r²SCAN+rVV10 gives monoclinic WSnSe4 (Cm) a cell length a of 12.70 Å, a cell length b of 3.461 Å, a length of lattice vector c of 6.637 Å, a density ρ of 7.166 g/cm^3, a mean nearest-neighbour distance of 2.570 Å and a lattice parameter β (conventional cell) of 100.7 degrees.

r2SCAN gives rhombohedral Hf2Nb2WC5 (R3m) ((0001) plane strained biaxially by -0.8%) a cell length a of 3.169 Å, a length of lattice vector c of 39.24 Å, a density ρ of 11.49 g/cm^3, a mean nearest-neighbour distance of 2.236 Å, a shortest C–neighbor distance in the first coordination shell of 2.195 Å and a longest C bond length in the first coordination shell of 2.293 Å.

HSE06 gives monoclinic Sn2Ge2SeSTe2 (Pm) (P = 3 GPa) a cell length a of 7.119 Å, a cell length b of 4.110 Å, a length of lattice vector c of 7.317 Å, a density ρ of 6.142 g/cm^3, a mean nearest-neighbour distance of 2.767 Å and a shortest Se–neighbor distance in the first coordination shell of 2.819 Å.

r2SCAN predicts that tetragonal Zr6In2N (P4/mmm) (+1% axial strain in the [110] direction) has a cell length a of 4.509 Å, a length of lattice vector c of 8.946 Å, a density ρ of 7.221 g/cm^3, a mean nearest-neighbour distance of 2.663 Å, a shortest Zr–neighbor distance in the first coordination shell of 2.255 Å and a longest Zr bond length in the first coordination shell of 3.208 Å.

Experimentally, Ti2InN (P63/mmc) has a = 3.077, c = 14.021 Å (powder, X-ray diffraction) and a density of 6.54 g/cm³ (theoretical density from lattice parameters). r2SCAN predicts that hexagonal Ti2InN (P63/mmc) has a cell length a of 3.073 Å, a length of lattice vector c of 14.04 Å, a density ρ of 6.496 g/cm^3, a mean nearest-neighbour distance of 2.318 Å, a shortest In–neighbor distance in the first coordination shell of 2.975 Å and a longest In bond length in the first coordination shell of 3.073 Å.

r2SCAN predicts that tetragonal Nb4Mo (I4/m) has a cell length a of 7.337 Å, a length of lattice vector c of 3.245 Å, a density ρ of 8.889 g/cm^3 and a mean nearest-neighbour distance of 2.787 Å.

PBEsol gives hexagonal MoNi5 (P-62m) a cell length a of 4.350 Å, a length of lattice vector c of 4.054 Å, a density ρ of 9.735 g/cm^3 and a mean nearest-neighbour distance of 2.483 Å.

r²SCAN+D3(BJ) gives triclinic C6H12AgN2O8 (P-1) (P = 8 GPa) a cell length a of 4.358 Å, a cell length b of 5.892 Å, a length of lattice vector c of 8.846 Å, a density ρ of 2.737 g/cm^3, a mean nearest-neighbour distance of 1.157 Å and a shortest H–neighbor distance in the first coordination shell of 0.978 Å.

r2SCAN gives monoclinic MgGeAl2In2O8 (Cm) a cell length a of 9.799 Å, a cell length b of 6.292 Å, a length of lattice vector c of 6.072 Å, a density ρ of 5.285 g/cm^3, a mean nearest-neighbour distance of 1.905 Å and a lattice parameter β (conventional cell) of 121.4 degrees.

r2SCAN gives Ir2Al3 (P63/mmc) (at 6 GPa) a cell length a of 3.779 Å, a density ρ of 9.758 g/cm^3, a mean nearest-neighbour distance of 2.467 Å and a mean distance d_avg of the 8 nearest atoms from the Ir site of 2.544 Å.

Measurements on Ta2AlC (MAX phase, P63/mmc) at ambient pressure find a = 3.07, c = 13.8 Å. Measurements on Ta2AlC (P63/mmc) at ambient pressure find a density of 11.82 g/cm³ (theoretical density from lattice parameters). r2SCAN predicts that 211 MAX phase Ta2AlC (P = 15 GPa) has a cell length a of 3.012 Å, a length of lattice vector c of 13.63 Å, a density ρ of 12.43 g/cm^3, a mean nearest-neighbour distance of 2.301 Å, a shortest C–neighbor distance in the first coordination shell of 2.146 Å and a longest C bond length in the first coordination shell of 2.146 Å.

PBEsol predicts that cubic MoPt3 (Pm-3m) has a cell length a of 3.922 Å, a density ρ of 18.74 g/cm^3, a mean nearest-neighbour distance of 2.774 Å, a shortest Pt–neighbor distance in the first coordination shell of 2.774 Å and a longest Pt bond length in the first coordination shell of 2.774 Å.

HSE06 predicts that CaSn2Te3 (P-3m1) (+2% biaxial strain in the (0001) plane) has a cell length a of 4.603 Å, a length of lattice vector c of 10.89 Å, a density ρ of 5.486 g/cm^3, a mean nearest-neighbour distance of 3.213 Å, a shortest Sn–neighbor distance in the first coordination shell of 3.204 Å and a longest Sn bond length in the first coordination shell of 3.230 Å.

r2SCAN predicts that tetragonal YFeGa (P4/nmm) has a cell length a of 4.249 Å, a length of lattice vector c of 6.249 Å, a density ρ of 6.312 g/cm^3, a mean nearest-neighbour distance of 2.559 Å, a shortest Ga–neighbor distance in the first coordination shell of 2.428 Å and a longest Ga bond length in the first coordination shell of 2.428 Å.

r2SCAN gives tetragonal MoPt4Ni3 (I4/mmm) (P = 3 GPa) a cell length a of 3.825 Å, a length of lattice vector c of 14.68 Å, a density ρ of 16.28 g/cm^3, a mean nearest-neighbour distance of 2.625 Å, a shortest Pt–neighbor distance in the first coordination shell of 2.611 Å and a longest Pt bond length in the first coordination shell of 2.704 Å.

r2SCAN gives trigonal AcAgTeO6 (P312) a cell length a of 5.435 Å, a length of lattice vector c of 5.287 Å, a density ρ of 6.857 g/cm^3 and a mean nearest-neighbour distance of 2.022 Å.

r2SCAN gives tetragonal LuScCu2O2Se2 (P4mm) (-3% axial strain in the [110] direction) a cell length a of 3.713 Å, a length of lattice vector c of 8.810 Å, a density ρ of 7.348 g/cm^3, a mean nearest-neighbour distance of 2.307 Å, a shortest O–neighbor distance in the first coordination shell of 2.096 Å and a longest O bond length in the first coordination shell of 2.189 Å.

rev-vdW-DF2 predicts that trigonal V2Sn2S3Se5 (P3m1) (treated as non-magnetic) has a cell length a of 3.561 Å, a length of lattice vector c of 23.82 Å, a density ρ of 5.271 g/cm^3 and a mean nearest-neighbour distance of 2.557 Å.

r2SCAN gives hexagonal MoNi2 (P6/mmm) a cell length a of 4.069 Å, a length of lattice vector c of 2.513 Å, a density ρ of 9.832 g/cm^3 and a mean nearest-neighbour distance of 2.404 Å.

r2SCAN predicts that tetragonal Hf5Te4 (I4/m) has a cell length a of 10.71 Å, a length of lattice vector c of 3.795 Å, a density ρ of 10.70 g/cm^3 and a mean nearest-neighbour distance of 2.926 Å.

PBEsol predicts that monoclinic MnCu3Fe6Al6 (C2) has a cell length a of 4.927 Å, a cell length b of 16.21 Å, a length of lattice vector c of 4.927 Å, a density ρ of 6.672 g/cm^3, a mean nearest-neighbour distance of 2.414 Å and a lattice parameter β (conventional cell) of 110.0 degrees.

Measurements on NS2 (P42nm) find a = 11.25, c = 3.836 Å (single crystal, 278 K, X-ray diffraction). Measurements on NS2 (phase not stated) find a density of 2.21 g/cm³. r²SCAN+D3(BJ) gives tetragonal NS2 (P42nm) a cell length a of 11.14 Å, a length of lattice vector c of 3.748 Å, a density ρ of 2.233 g/cm^3 and a mean nearest-neighbour distance of 1.675 Å.

r2SCAN predicts that monoclinic Sc2FeRu3C2P2 (Cm) ((100) plane strained biaxially by -0.8%) has a cell length a of 11.06 Å, a cell length b of 3.539 Å, a length of lattice vector c of 6.713 Å, a density ρ of 6.760 g/cm^3, a mean nearest-neighbour distance of 2.033 Å and a shortest Sc–neighbor distance in the first coordination shell of 2.439 Å.

r2SCAN gives Mo2RuNiSi2 (R3m) a cell length a of 4.033 Å, a length of lattice vector c of 19.56 Å, a density ρ of 7.372 g/cm^3 and a mean nearest-neighbour distance of 2.428 Å.

PBEsol gives hexagonal CdZn5 (P-62m) a cell length a of 4.892 Å, a length of lattice vector c of 4.430 Å, a density ρ of 7.943 g/cm^3 and a mean nearest-neighbour distance of 2.733 Å.

In experiments on BeSiN2 (Pna21), a = 2.869, c = 4.668 Å (mean value; basic cell, superstructure ignored, on the paper's own axes) and the density is 3.24 g/cm³ (298 K, X-ray). r2SCAN predicts that wurtzite-derived BeSiN2 has a cell length a of 4.973 Å, a cell length b of 5.746 Å, a length of lattice vector c of 4.676 Å, a density ρ of 3.236 g/cm^3 and a mean nearest-neighbour distance of 1.743 Å.

PBEsol predicts that tetragonal Ni8Ag (I4/mmm) has a cell length a of 7.525 Å, a length of lattice vector c of 3.519 Å, a density ρ of 9.623 g/cm^3 and a mean nearest-neighbour distance of 2.412 Å.

r2SCAN predicts that orthorhombic NiAuSn8 (C222) has a cell length a of 6.442 Å, a cell length b of 11.56 Å, a length of lattice vector c of 6.472 Å, a density ρ of 8.308 g/cm^3 and a mean nearest-neighbour distance of 2.728 Å.

r2SCAN gives tetragonal HfPd2In (P4/mmm) ((001) plane strained biaxially by +1.6%) a cell length a of 3.420 Å, a length of lattice vector c of 6.277 Å, a density ρ of 11.45 g/cm^3, a mean nearest-neighbour distance of 2.850 Å, a shortest Pd–neighbor distance in the first coordination shell of 2.815 Å and a longest Pd bond length in the first coordination shell of 2.955 Å.

r2SCAN predicts that orthorhombic LaFeCuAl5 (Imm2) has a cell length a of 4.005 Å, a cell length b of 7.120 Å, a length of lattice vector c of 9.723 Å, a density ρ of 4.710 g/cm^3, a mean nearest-neighbour distance of 2.482 Å and a shortest La–neighbor distance in the first coordination shell of 3.222 Å.

r2SCAN gives monoclinic Ca2Au2Ag3 (C2/m) a cell length a of 10.16 Å, a cell length b of 4.476 Å, a length of lattice vector c of 7.117 Å, a density ρ of 8.694 g/cm^3, a mean nearest-neighbour distance of 2.884 Å and a lattice parameter β (conventional cell) of 109.6 degrees.

r²SCAN+rVV10 gives monoclinic TiSnPtTe6 (Cm) a cell length a of 15.11 Å, a cell length b of 3.997 Å, a length of lattice vector c of 9.093 Å, a density ρ of 7.101 g/cm^3, a mean nearest-neighbour distance of 2.754 Å and a lattice parameter β (conventional cell) of 106.3 degrees.